First-principles data

K2CdCl2Br2 in I4/mmm | HSE06 hybrid DFT | elastic modulus C33 33.14 GPa | elastic modulus C44 5.74 GPa | ν (Hill average) 0.315 | aggregate compressional wave velocity V_P 3.139 km s⁻¹ | isotropic aggregate V_S 1.630 km s⁻¹ | elastic Debye temperature θ_D 170.3 K
ordered Mg0.25Cd0.25Zn0.5S in Cm, +2.4% biaxial strain in the (001) plane, other dimensions held | r2SCAN+SOC | calculated energy gap 2.31 eV
Y2Ir3Cu in R-3m | DFT (PBEsol) (remark: without LO-TO splitting) | highest Γ-point phonon frequency 275 cm^-1
Nb3Ru2Cu in P4/mmm | DFT (PBEsol) | c-axis resistivity–mean free path product 10.57 10⁻¹⁶ Ω m²
L-Mg2NF | DFT-LDA | volume per atom 10.8 Å^3/atom [experiment: volume = 11.00 Å³/atom (diffraction)]
La2HfZn3In6 in C2/m | PET-MAD-S 1.6 (machine-learned potential) | Voigt–Reuss–Hill shear modulus 26.84 GPa | E_VRH 69.27 GPa | highest zone-center phonon frequency of the computed cell 166.9 cm^-1 | mixing energy relative to HfZnIn2 and LaZnIn2 in the P4/mmm structure 15.21 meV per atom | ν (Hill average) 0.290 | aggregate compressional wave velocity V_P 3.379 km s⁻¹
ordered Ag2AuTa0.5Nb0.5S4 in P-4m2, -1% biaxial strain in the (001) plane | SevenNet-0+D3(BJ) (machine-learned potential) (remark: without LO-TO splitting) | highest Γ-point phonon frequency 360 cm^-1
Sr2AlO3H in I4mm, -3% biaxial strain in the (110) plane | r2SCAN meta-GGA | volume per atom 12.3 Å^3/atom
Re3Ga in Fm-3m | DFT (PBEsol) | volume per atom 14.4 Å^3/atom
Be2PN3 in Cmc21 | HSE06 hybrid DFT | calculated direct band gap 6.592 eV
ZrAlZn in I4mm | N12 | ΔH_f -0.26 eV atom⁻¹
Sr2PCl in R-3m | optB88-vdW | average electron effective mass 0.30 m0